DFT results

* manganese(II) selenide [I4̄m2]: PBEsol volume 23.0 A^3/atom [measured: MnSe (P63mc): volume = 24.70 Å³/atom (diffraction)]
* CsPH2 [Imm2]: PBEsol volume 25.3 A^3/atom
* MgCd3SeS3 [Amm2]: LDA volume 24.1 A^3/atom
* Sn3InO [Pm-3m], -2% biaxial strain in the (001) plane: SevenNet-l3i5 (machine-learned potential) volume 23.0 A^3/atom
* lithium yttrium iodide (LiYI₄) [P2/m]: HSE06+D3 volume 38.3 A^3/atom
* hafnium zirconium titanium nitride (Hf₂ZrTi₃N₆) [C2/m], -0.8% [100] uniaxial strain: HSE03+SOC volume 10.5 A^3/atom
* lithium potassium bismuth fluoride (LiK₂BiF₆) [R3̄]: r2SCAN volume 15.4 A^3/atom
* GaAl₃P₂Bi₂ [R3m], -0.75% (0001) biaxial strain: r2SCAN volume 25.6 A^3/atom
* Ba₂AgCuTe₂F₂ [P4̄m2], under 2 GPa: LDA volume 21.5 A^3/atom
* barium lutetium oxide (Ba₃Lu₂O₆) [I4/mmm]: r2SCAN volume 18.0 A^3/atom
* In₃GaSe₂S₂ [R3m], +2% (0001) biaxial strain: r2SCAN+D3(BJ) volume 27.3 A^3/atom
* magnesium mercury zinc oxide (Mg₄HgZnO₆) [C2/m]: r2SCAN+D3(BJ)-ATM volume 10.2 A^3/atom
* potassium lithium sulfide (KLiS) [P6̄m2]: WC volume 22.7 A^3/atom
* manganese iridium cobalt germanide (MnIrCoGe) [F4̄3m], under 3 GPa: HSE06 volume 13.1 A^3/atom
* Ti-Co-Ir compound Ti₃Co₂Ir₃ [P6̄2m], -3.6% [0001] uniaxial strain: CHGNet 0.3.0 (machine-learned potential) volume 13.9 A^3/atom
* gold arsenide (Au₃As) [Pm3̄m]: r2SCAN+SOC volume 29.0 A^3/atom